With r2SCAN, we obtain for rhombohedral ordered CoAs1.5P1.5 [R-3] a volume of 15.7 Å3/atom.

With PBE, we obtain for tetragonal CaBeF4 [I41/a] a volume of 11.3 Å3/atom.

Calculations on monoclinic Si2AsPH2 [P21] with r2SCAN yield a volume of 16.6 Å3/atom.

With r2SCAN+rVV10, we obtain for rhombohedral TlLuS2 [R3m] a volume of 24.7 Å3/atom.

Calculations on tetragonal UMnPO [P4/nmm] with r2SCAN+rVV10 yield a volume of 15.4 Å3/atom.

Calculations on triclinic K2Ba2W3O12 [P1] with LDA yield a volume of 18.9 Å3/atom.

With PBEsol, we obtain for monoclinic Mg3Hf2Ta2S8 [P2/m] a volume of 17.3 Å3/atom.

Calculations on cubic Cr3GaC [Pm-3m] with r2SCAN yield a volume of 12.3 Å3/atom.

Calculations on cubic RbFePtF6 [F-43m] with r2SCAN+U yield a volume of 15.8 Å3/atom.

With PBE, we obtain for orthorhombic LaTe2 [Pnma] a volume of 32.5 Å3/atom. As measured, LaTe2 (P4/nmm) has a volume of 31.74 Å³/atom (diffraction).

With PBE, we obtain for tetragonal RbMgSb [P4/nmm] a volume of 34.8 Å3/atom.

Calculations on orthorhombic Cu2AlBS4 [P2221] (ISPIN = 1) with r2SCAN+rVV10 yield a volume of 16.0 Å3/atom.

With r2SCAN+U, we obtain for K3VF6 [R-3m] a volume of 17.6 Å3/atom.

Calculations on rhombohedral SrEu(CO3)2 [R-3] with r2SCAN yield a volume of 14.3 Å3/atom.

Calculations on tetragonal K2TcI6 [I4/m] with r2SCAN+rVV10 yield a volume of 38.1 Å3/atom. When K2TcI6 (P21/c) is measured, the volume is 38.60 Å³/atom (diffraction).

Calculations on triclinic Mn3FeSe5 [P1] with HSE06 yield a volume of 25.6 Å3/atom.